{"compound": "CuZnScO₃", "space_group": "P3m1, no. 156", "method": "r2SCAN+D3(BJ)", "mean atomic volume [Å^3/atom]": 10.6}
{"compound": "Sb₂S₃", "space_group": "P2₁/m, no. 11", "experiment": "Sb2S3 (Pnma): volume = 24.25 Å³/atom (173 K, diffraction)", "method": "HSE06+D3", "mean atomic volume [Å^3/atom]": 25.2}
{"compound": "Pb3HgTe4", "space_group": "P4/mmm", "system": "at 2 GPa", "method": "DFT (r2SCAN)", "mean atomic volume [Å^3/atom]": 32.0}
{"compound": "Cs₂SnCl₂At₂", "space_group": "I4/mmm, no. 139", "system": "P = 2 GPa", "method": "PET-MAD-S 1.6 (machine-learned potential)", "mean atomic volume [Å^3/atom]": 39.6}
{"compound": "LuCuO₂", "space_group": "P6₃/mmc, no. 194", "method": "WC", "mean atomic volume [Å^3/atom]": 14.4}
{"compound": "BaMnAlIn₂", "space_group": "P4/mmm, no. 123", "method": "PET-OMat-S (machine-learned potential)", "mean atomic volume [Å^3/atom]": 25.4}
{"compound": "Cu₂ZnZrSe₄", "space_group": "I4̄2m, no. 121", "method": "SevenNet-0 (machine-learned potential)", "mean atomic volume [Å^3/atom]": 23.9}
{"compound": "W3SeS", "space_group": "Cmcm", "method": "rev-vdW-DF2", "mean atomic volume [Å^3/atom]": 17.4}
{"compound": "Al₄SnSiTe₂", "space_group": "I4̄, no. 82", "method": "hybrid DFT (HSE06)", "mean atomic volume [Å^3/atom]": 28.2}
{"compound": "B2 TiPt", "space_group": "Pm-3m", "experiment": "volume = 16.26 Å³/atom (diffraction)", "method": "DFT-PBEsol", "mean atomic volume [Å^3/atom]": 15.5}
{"compound": "Hf₃Nb₃Pt₂", "space_group": "Pmm2, no. 25", "system": "uniaxial strain ∥ [010]: -3%", "method": "PET-OMAD-S (machine-learned potential)", "mean atomic volume [Å^3/atom]": 17.7}
{"compound": "Sr₄AuZn₃", "space_group": "Pmm2, no. 25", "system": "-1% (001) biaxial strain", "method": "DFT-PBEsol", "mean atomic volume [Å^3/atom]": 29.4}